Simulation summary

cubic boron nitride (space group F-43m)
functional: r²SCANh
calculated least direct gap: 10.50 eV
measured: BN (hexagonal layered, P63/mmc): smallest direct gap = 6.36 eV (film, 300 K, photocurrent excitation spectroscopy)

B3 beryllium telluride
functional: HSE06+D3
calculated least direct gap: 4.43 eV
measured: smallest direct gap = 4.1 eV (zinc blende, 300 K, optical reflection)

hexagonal sodium antimonide, cell and ions relaxed in r2SCAN+rVV10
functional: r²SCAN0
calculated least direct gap: 1.92 eV
measured: band gap = 1.1 eV (hexagonal, n-type photocathode)

β-GeS2 (space group P21/c)
functional: HSE
calculated least direct gap: 3.54 eV

tetragonal bismuthyl iodide (space group P4/nmm), cell and ions relaxed in r2SCAN+rVV10
functional: B3LYP
remark: it relaxed far from the starting structure
calculated least direct gap: 3.02 eV
measured: smallest direct gap = 1.94 eV (298 K, optical absorption)

orthorhombic BaNaP3O9 (space group P2_12_12_1)
functional: B3LYP
calculated least direct gap: 7.51 eV

Tl2Te3 (space group Cc)
functional: BLYP
remark: it relaxed far from the starting structure
calculated least direct gap: 0.85 eV
measured: Tl2Te3 (C2/c): band gap = 0.68 eV

chalcostibite copper antimony disulfide, cell and ions relaxed in r2SCAN+rVV10
functional: B3LYP
calculated least direct gap: 2.08 eV
measured: smallest direct gap = 1.6 eV (300 K, optical absorption)

monoclinic FeCaSi2O6 (space group C2/c)
functional: r²SCAN0
calculated least direct gap: 4.81 eV

triclinic BiAgP2S6 (space group P-1)
functional: RPBE
remark: it relaxed far from the starting structure
calculated least direct gap: 1.41 eV
measured: band gap = 1.7 eV (powder, 295 K, diffuse reflectance)

tetragonal CZTSe (space group I-42m), structure relaxed at the r²SCAN level
functional: HSE
calculated least direct gap: 0.61 eV
measured: Cu2ZnSnSe4 (tetragonal (kesterite or stannite), I-4): band gap = 0.95 eV (300 K, spectroscopic ellipsometry)

mohite (dicopper tin trisulfide)
functional: HSE06, corrected for spin-orbit coupling
calculated least direct gap: 0.77 eV